Calculated properties

At the SevenNet-l3i5+D3(BJ) (machine-learned potential) level, CO2 (P4_2/mnm) (external pressure of 1.5 GPa) shows a mean atomic volume of 12.7 Å³/atom. When CO2 (Pa-3) at ambient pressure is measured, the volume is 14.82 Å³/atom (150 K, diffraction).